Task: estimate the GGA-PBE result for a zinc silicon nitride(11-20) slab [R3m] (7.7 Å thick).
Answer: theoretical E_gap 1.2 eV

Experiment gives PtSi (Pnma) a work function of 4.97 eV.
Q: What does GGA-PBE give for an orthorhombic platinum monosilicide(001) slab [Pnma] (11.8 Å thick)?
A: The E_vac − E_F is 4.7 eV.

Q: What does SevenNet-l3i5 (machine-learned potential) give for an Al atom occupying a Si lattice site in silicon(IV) oxide [R32] (1 of 9 replaced)?
A: The substitutional energy is 2.1 eV.

Q: What does GGA-PBEsol give for a neutral O monovacancy (next to 1 Si) in Ge1 O8 Si1 Zr2 [I-4] (24-atom cell, chemical potentials of the pure elements)?
A: The formation energy E_f is 5.7 eV.

Task: estimate the PET-MAD-S 1.6 (machine-learned potential) result for the (110) surface of rutile GeO2 [P42/mnm] (9.4 Å film).
Answer: specific surface energy 1.2 J/m^2

Task: estimate the DFT-LDA result for a neutral As monovacancy in As1 Au1 K5 P1 [P63mc] (periodic cell with 32 atoms) (remark: doubtful: the moment doesn't fit the electron count, so bands are partly filled on this k-mesh).
Answer: total spin moment per cell 0.599 Bohr magnetons and maximum atom-resolved spin moment 0.028 Bohr magnetons

Q: What does GGA-PBEsol give for Al2 As4 In3 Sb1 [Cm]?
A: The speed of sound (longitudinal, polycrystalline) is 4.429 km s⁻¹, the aggregate shear-wave velocity V_S is 2.418 km s⁻¹ and the elastic-constant Debye temperature T_D is 267.4 K.

Task: estimate the HSE06@PBE result for BeF2 [P6222].
Answer: theoretical largest gap near E_F 10.34 eV and theoretical E_gap (HOMO-LUMO) 10.34 eV

Q: What does WC give for Bi1 Na1 S1 Se1 [I41md] (remark: doubtful: it includes the strain energy of another functional's geometry)?
A: The mixing energy relative to NaBiS2 and NaBiSe2 in the I41/amd structure is 9.967 meV per atom.

Task: estimate the PW91 result for Al5 Ga1 N6 [C2/m].
Answer: theoretical E_gap 3.4 eV

Q: What does MACE-MPA-0 (machine-learned potential) give for a Mo1 N4 Zr3(11-20) slab [P-6m2] (7.8 Å thick)?
A: The specific surface energy is 1.8 J/m^2.

Measurements on Mg2Ni (P6222) find a formation enthalpy of -39.57 kJ/mol (calorimetry).
Task: estimate the r²SCAN result for hexagonal Mg2Ni [P6222] (remark: doubtful: it includes the strain energy of another functional's geometry).
Answer: E_f -0.1 eV per atom

Task: estimate the GGA-PBEsol result for O20 Ru1 Ti1 V4 W2 [Pm] (remark: doubtful: it includes the strain energy of another functional's geometry).
Answer: E_f -2.1 eV per atom

Task: estimate the GGA-PBE result for a N2 Ti1 Zr1(10-10) slab [R-3m] (4.5 Å thick).
Answer: E_vac − E_F 3.5 eV

Task: estimate the r2SCAN+D3(BJ) result for Hg2 S1 Se2 Te1 Zn2 [R3m].
Answer: G_Hill 18.75 GPa, Hill-averaged Young's modulus 50.63 GPa, C11 82.51 GPa, C12 41.52 GPa, C13 39.40 GPa and C33 102.1 GPa

Q: What does DFT-LDA give for NbW3S3Se5 [Pm]?
A: The density of states N(E) averaged over approximately E_F ± 0.4 eV is 0.246 states/eV per atom.

Task: estimate the SCAN result for a neutral H interstitial in Pt [Fm-3m] (27-atom cell).
Answer: density of states N(E) averaged over approximately E_F ± 0.4 eV 1.400 states/eV per atom

Task: estimate the GGA-PBE result for O8 Si2 Ta1 Y1 [I-4m2].
Answer: direction-averaged hole mass m_h (harmonic mean) 2.529 m_e

Task: estimate the r²SCAN result for Ge6 Si5 Sn1 [Pm].
Answer: a 6.911 angstrom, unit-cell parameter b 3.984 angstrom, c lattice constant 9.770 angstrom, ρ 4.290 g/cc, mean nearest-neighbour distance 2.411 angstrom and β (conventional cell) 90.07 degrees

Q: What does GGA-PBEsol give for Al1 Ga1 In2 O6 [Cm]?
A: The average electron effective mass is 0.22 m_e.

Q: What does GGA-PBE give for C2 Si1 W1 [P63mc] (remark: without LO-TO splitting)?
A: The highest optical phonon frequency at Γ is 760 cm-1.

Task: estimate the r²SCAN result for an Al1 In1 P1 Sb1(11-20) slab [R3m] (4.3 Å thick).
Answer: electron affinity (EA) 3.6 eV

Q: What does GGA-PBEsol give for the (11-20) surface of AsP [R3m] (16.3 Å film)?
A: The specific surface energy is 0.7 J/m^2.

Task: estimate the GGA-PBE result for CdHgZr2S6 [R32] (remark: doubtful: the cell and its end members may not have kept one structure).
Answer: mixing energy relative to HgZrS3 and CdZrS3 in the R-3c structure 0.205 meV per atom